Computed values

According to r2SCAN meta-GGA, the (11-22) surface of Pt3Be2 in P-3m1 has a workfunction of 4.83 eV. At the r²SCAN+rVV10 level, NaSbBr4(11-1) surface in P2/c, monoclinic shows a surface formation energy of 0.19 J/m2. At the r2SCAN meta-GGA level, a B interstitial defect in W7Ta in P4/mmm, tetragonal shows a B–host binding energy for a single guest atom of -1.64 eV, a lattice volume expansion due to a single boron interstitial of 10.8 Å^3 and a change in total magnetization of the cell upon insertion of one B atom of 0.00 μ_B. At the r²SCAN+rVV10 level, GaLuO3 in P63cm, hexagonal shows a net magnetization of 0.00 μ_B/atom. According to r2SCAN meta-GGA, Ga8IrLu2(113) surface in P4/mmm, tetragonal has a surface formation energy of 1.10 J/m2. At the DFT (PBEsol) level, V3B2 in P4/mbm shows a volume of 9.6 Å³ per atom. As measured, V3B2 (P4/mbm) has a volume of 10.02 Å³/atom (diffraction). At the HSEsol level, RuMg7Li8Rb8O16 in Cm, monoclinic shows a formation energy of -1.87 eV per atom. At the r2SCAN meta-GGA level, Nb7Li5S14 in C2/c, monoclinic shows a rigidity modulus of 50 GPa and a Young's modulus (Y) of 122 GPa. According to r2SCAN meta-GGA, VMn2Ge(110) surface in Fm-3m, cubic has a workfunction of 4.42 eV. At the r2SCAN meta-GGA level, an isolated B solute atom in TiZrC2 in R-3m, rhombohedral shows a solution energy of B on the C site of 0.20 eV, a heat of solution of boron on the carbon sublattice at the solubility limit of 1.36 eV and a misfit volume of substitutional boron on the carbon sublattice of 2.5 Å^3. According to DFT (PBEsol), Ga16CuPb7Te16Se16 in C2, monoclinic has a ρ of 6.24 g cm⁻³ and a decomposition energy ΔEd (compound minus competing phases) of 40 meV per atom. At the r²SCAN+rVV10 level, SnPd15La16Sb32(001) surface in I-42m, tetragonal shows a surface formation energy of 1.04 J/m2. According to r2SCAN meta-GGA, Zr4C3O(101) surface in C2/m, monoclinic has a surface formation energy of 1.64 J/m2. According to HSE06 hybrid DFT, LuVO4 in C2/m has a net magnetization of 0.00 μ_B/atom. At the PBEsol, at the ground state's structure level, SrBaSiS4 in P21/c, monoclinic shows an estimated energy separation from the Ce³⁺ 5d state to the conduction band minimum of 1.04 eV. At the r²SCAN, against HSE06's band edges level, a Co interstitial defect in Ta2SnO6 in C2/c, monoclinic shows an energy of the defect's acceptor level (E_VBM = 0) of 3.00 eV and a distance of the deepest charge transition level from the closer band edge of 1.24 eV. According to r2SCAN meta-GGA, the (012) surface of Ti3MoB4 in Pm (remark: on the TiMoB2 side of (012), next to B, Mo and Ti) has an adsorption energy ΔE_ads of H2 dissociated into neighboring fragments, calculated with r2SCAN of -1.39 eV. At the r²SCAN+rVV10 level, P replacing S in YKS2 in R-3m, rhombohedral shows a room-temperature spectral width of the acceptor emission of 0.43 eV and a total Huang-Rhys (HR) factor of the defect centre of 20.9. At the HSE06 hybrid DFT level, CoBe15S16 in I-43m, cubic shows a theoretical energy band gap of 3.32 eV. At the r2SCAN meta-GGA level, AlCo2Y2 in Immm, orthorhombic (remark: the magnetic order is undecided) shows a net magnetization of 0.46 μ_B/atom. According to r²SCAN+rVV10, against HSE06's band edges, a H interstitial defect in Ga2Ca5As6 in Pbam, orthorhombic has a defect formation energy of interstitial hydrogen in the +1 charge state for EF at the top of the valence band of 1.21 eV. According to r2SCAN meta-GGA, Sr8O9 in Immm, orthorhombic (treated as non-magnetic) has a volume of 17.0 Å³ per atom. According to r²SCAN+rVV10, Sc3Te in Cmcm, orthorhombic has a formation energy of -0.70 eV per atom. At the r²SCAN+rVV10 level, tetragonal TiCaO3 shows a formation energy of -3.49 eV per atom. When TiCaO3 (Pnma) is measured, the formation enthalpy is -1660.6 kJ/mol, or -3.4422 eV/atom (298 K).